Calculated properties

compound; symmetry; system; method; result; experiment
Ti2Nb5Mo; I4/mmm; Ta(Nb) (14-fold site), substituted fraction x = 1/20; PBEsol; density of states within about 0.4 eV of the Fermi level 1.440 states/eV per atom; -
orthorhombic MgGeN2; Pna21; -; DSH; "calculated widest gap near the Fermi level 4.891 eV; calculated gap between filled and empty levels 4.891 eV"; MgGeN2 (Pna21): band gap = 4.28 eV (film, optical transmittance)